First-principles data

B2NP (space group R3m), +4.5% biaxial strain in the (10-10) plane
functional: GGA-PBEsol
volume: 9.4 Å³ per atom

cubic Ag3VSe4 (space group P-43m, #215)
functional: r²SCAN
volume: 29.2 Å³ per atom

tetragonal Ti2HfNbC4 (space group P4mm, #99)
functional: r²SCAN
volume: 11.1 Å³ per atom

tetragonal FeGa2Te4 (space group P-42m, #111), uniaxial [001] strain of -3.6%
functional: PET-OMat-S (machine-learned potential)
remark: not the ground state
volume: 30.8 Å³ per atom

GdCu2In (space group Fm-3m)
functional: HSE12s
volume: 18.9 Å³ per atom
experiment: volume 18.32 Å³/atom (diffraction)

tetragonal In2GaPSb2 (space group P-4m2, #115)
functional: AM05
volume: 29.6 Å³ per atom

trigonal LiYTe2 (space group P-3m1, #164)
functional: rSCAN
volume: 28.9 Å³ per atom

tetragonal SrPd2Sn2 (space group I4/mmm, #139)
functional: PET-OMAD-S (machine-learned potential)
volume: 23.3 Å³ per atom

BaSrHf2O6 (space group R3)
functional: MS0
volume: 15.4 Å³ per atom

monoclinic Cs2NaTaTe2Se2 (space group C2, #5)
functional: PET-OMat-S (machine-learned potential)
volume: 41.2 Å³ per atom

RbNaPtC2 (space group P3m1)
functional: GGA-PBEsol
volume: 22.8 Å³ per atom

rhombohedral Ba2IrCu (space group R3m, #160), at a pressure of 2 GPa
functional: LDA
volume: 29.5 Å³ per atom